First-principles data

AM05 predicts that Al₃Ag (I4/mmm) has a density of states within about 0.2 eV of the Fermi level of 0.336 states/eV per atom and a mean Fermi velocity of 13.25 10⁵ m/s.
LDA predicts that PtAg (P3̄m1) (remark: doubtful) has a density of states within about 0.2 eV of the Fermi level of 0.628 states/eV per atom and a mean Fermi velocity of 5.764 10⁵ m/s.
LDA predicts that HfTi₂C₃ (I4/mmm) has a density of states within about 0.2 eV of the Fermi level of 0.139 states/eV per atom, a shear modulus (Hill average) of 191.8 GPa, a Young's modulus (Hill average) of 465.2 GPa, an elastic constant C11 of 521.1 GPa, an elastic constant C12 of 166.3 GPa and an elastic constant C13 of 118.2 GPa.
optB86b-vdW predicts that MoB₂ (P6/mmm) (using the VB₂ cell parameters) has a density of states within about 0.2 eV of the Fermi level of 0.409 states/eV per atom, a mean Fermi velocity of 7.385 10⁵ m/s, a Drude plasma energy (mean over directions) of 9.048 eV, a Drude plasma energy (in the basal plane) of 8.573 eV, a Drude plasma energy (along c) of 9.930 eV and a resistivity times mean free path, ρλ (mean over directions) of 4.873 10⁻¹⁶ Ω m².
LDA predicts that hcp Sc (P6₃/mmc) has a density of states within about 0.2 eV of the Fermi level of 1.923 states/eV per atom, a mean Fermi velocity of 2.490 10⁵ m/s, a Drude plasma energy (mean over directions) of 3.976 eV, a Drude plasma energy (in the basal plane) of 3.254 eV, a Drude plasma energy (along c) of 5.122 eV and a resistivity times mean free path, ρλ (mean over directions) of 8.613 10⁻¹⁶ Ω m².
PBEsol predicts that B19 IrW (+1.5% (001) biaxial strain) has a density of states within about 0.2 eV of the Fermi level of 0.606 states/eV per atom, a mean Fermi velocity of 5.850 10⁵ m/s, a Drude plasma energy (mean over directions) of 6.513 eV, a resistivity times mean free path, ρλ (mean over directions) of 7.678 10⁻¹⁶ Ω m², an energy relative to the unstrained cell of 15.18 meV/atom and a mean in-plane stress, positive in tension of 10.78 GPa.
optB88-vdW predicts that cubic Laves phase Al₂La (Fd3̄m) has a density of states within about 0.2 eV of the Fermi level of 0.651 states/eV per atom.
WC predicts that WNb₂CN₂ (P6̄m2) has a density of states within about 0.2 eV of the Fermi level of 0.268 states/eV per atom.
PBEsol predicts that CuAu3 (Pm-3m) (on the lattice of LiAu3) (remark: doubtful) has a density of states within about 0.2 eV of the Fermi level of 0.323 states/eV per atom.
PBEsol predicts that Sc2Si (P63/mmc) has a density of states within about 0.2 eV of the Fermi level of 1.261 states/eV per atom, a Drude plasma energy (mean over directions) of 3.555 eV, a Drude plasma energy (in the basal plane) of 2.600 eV, a Drude plasma energy (along c) of 4.939 eV, a resistivity times mean free path, ρλ (mean over directions) of 10.45 10⁻¹⁶ Ω m² and a resistivity times mean free path, ρλ (in the basal plane) of 18.38 10⁻¹⁶ Ω m².
r2SCAN gives body-centered cubic Ta (+1% (001) biaxial strain) a density of states within about 0.2 eV of the Fermi level of 1.268 states/eV per atom, a mean Fermi velocity of 6.095 10⁵ m/s, a Drude plasma energy (mean over directions) of 8.758 eV, a Drude plasma energy (in the basal plane) of 8.666 eV, a Drude plasma energy (along c) of 8.937 eV and a resistivity times mean free path, ρλ (mean over directions) of 4.378 10⁻¹⁶ Ω m². In experiments on unstrained Ta (Im-3m), the plasma energy is 6.2 eV and the plasma energy is 7.2 eV (295 K, Drude fit).
r2SCAN predicts that MoTaCS (P3m1) has a density of states within about 0.2 eV of the Fermi level of 0.424 states/eV per atom and a mean Fermi velocity of 5.358 10⁵ m/s.
PW91 gives delta-AuSn (P63/mmc) (+1.6% biaxial strain in the (11-20) plane, other dimensions held) a density of states within about 0.2 eV of the Fermi level of 0.353 states/eV per atom, a mean Fermi velocity of 11.24 10⁵ m/s and a mean in-plane stress, positive in tension of 2.371 GPa.
WC predicts that δ′-Ti₂N (I4₁/amd) has a density of states within about 0.2 eV of the Fermi level of 0.415 states/eV per atom.
PBEsol predicts that Al₂NbTi (I4/mmm) has a density of states within about 0.2 eV of the Fermi level of 0.666 states/eV per atom, a mean Fermi velocity of 3.952 10⁵ m/s, a shear modulus (Hill average) of 62.94 GPa, a Young's modulus (Hill average) of 164.0 GPa, an elastic constant C11 of 170.0 GPa and an elastic constant C12 of 139.3 GPa.
r2SCAN gives C49 ZrSi₂ a density of states within about 0.2 eV of the Fermi level of 0.205 states/eV per atom.
PBEsol predicts that Zr₃CN (R3m) has a density of states within about 0.2 eV of the Fermi level of 0.696 states/eV per atom, a Drude plasma energy (mean over directions) of 2.977 eV, a Drude plasma energy (in the basal plane) of 3.221 eV, a Drude plasma energy (along c) of 2.417 eV, a resistivity times mean free path, ρλ (mean over directions) of 15.33 10⁻¹⁶ Ω m² and a resistivity times mean free path, ρλ (in the basal plane) of 13.57 10⁻¹⁶ Ω m².
revPBE predicts that WNbC (P4/nmm) has a density of states within about 0.2 eV of the Fermi level of 0.510 states/eV per atom.
PBE predicts that AlPt₂Ti (P4mm) has a density of states within about 0.2 eV of the Fermi level of 0.518 states/eV per atom and a mean Fermi velocity of 3.103 10⁵ m/s.
LDA gives CdSeO3 (R-3c) a density of states within about 0.2 eV of the Fermi level of 0.613 states/eV per atom.
PBE predicts that rock-salt ScSb (Fm-3m) has a density of states within about 0.2 eV of the Fermi level of 0.180 states/eV per atom and a mean Fermi velocity of 6.652 10⁵ m/s.
PBEsol gives Al₂TaW (P4/mmm) (using the TiTaAl₂ cell parameters) a density of states within about 0.2 eV of the Fermi level of 0.631 states/eV per atom, a mean Fermi velocity of 4.834 10⁵ m/s, a Drude plasma energy (mean over directions) of 6.336 eV, a Drude plasma energy (in the basal plane) of 6.372 eV, a Drude plasma energy (along c) of 6.264 eV and a resistivity times mean free path, ρλ (mean over directions) of 8.234 10⁻¹⁶ Ω m².
PBEsol gives delta-Ni₂Al₃ (P3̄m1) (uniaxial [0001] strain of +3%, laterally clamped) a density of states within about 0.2 eV of the Fermi level of 0.267 states/eV per atom, a Drude plasma energy (mean over directions) of 5.285 eV, a Drude plasma energy (in the basal plane) of 5.696 eV, a Drude plasma energy (along c) of 4.349 eV, a resistivity times mean free path, ρλ (mean over directions) of 13.81 10⁻¹⁶ Ω m² and a resistivity times mean free path, ρλ (in the basal plane) of 11.98 10⁻¹⁶ Ω m².
PBEsol predicts that Al₂CuCo (Fm3̄m) has a density of states within about 0.2 eV of the Fermi level of 0.511 states/eV per atom, a mean Fermi velocity of 5.562 10⁵ m/s, a shear modulus (Hill average) of 70.56 GPa, a Young's modulus (Hill average) of 184.7 GPa, an elastic constant C11 of 202.8 GPa and an elastic constant C12 of 139.8 GPa.